crystal	space group	system	functional	result	experiment
monoclinic K2AuCuSe2	C2/m	+0.75% (010) biaxial strain	HSE06 hybrid DFT	computed Eg^dir 2.442 eV; strain energy 1.278 meV atom⁻¹; ⟨σ∥⟩ (tension positive) 0.413 GPa	-
delafossite CuGaO2	R-3m	strained +3.38% in shear between [1-100] and [0001]	PBEsol+D3	computed Eg^dir 1.644 eV	unstrained CuGaO2 (Pna21): band gap 1.47 eV (powder, diffuse reflectance absorption edge)
orthorhombic Tl2BiSbO8	Immm	-	HSE06 hybrid DFT	computed Eg^dir 0.241 eV	-
Pb2HgS2Br2	C2/m	-	DFT-LDA	computed Eg^dir 2.042 eV	-